First-principles data

formula  space group  system  functional  remark  calculated smallest direct gap [eV]  lab value
ZnV2O6 (zinc metavanadate)  C2  +0.8% isotropic strain within the (001) plane  PBE0  doubtful: this method may have relaxed the cell to another structure than the given one  4.867  unstrained ZnV2O6 (C2/m): smallest direct gap = 2.6 eV (powder, diffuse reflectance)
YSc2AlN4  I-4m2  -0.75% uniaxial strain along [100]  PBE  -  0.420  -
In2Ga2AlP5  R3m  -3.6% isotropic strain within the (0001) plane  HSEsol  -  1.648  -
příbramite (CuSbSe2)  Pnma  -  PBEsol  -  0.558  -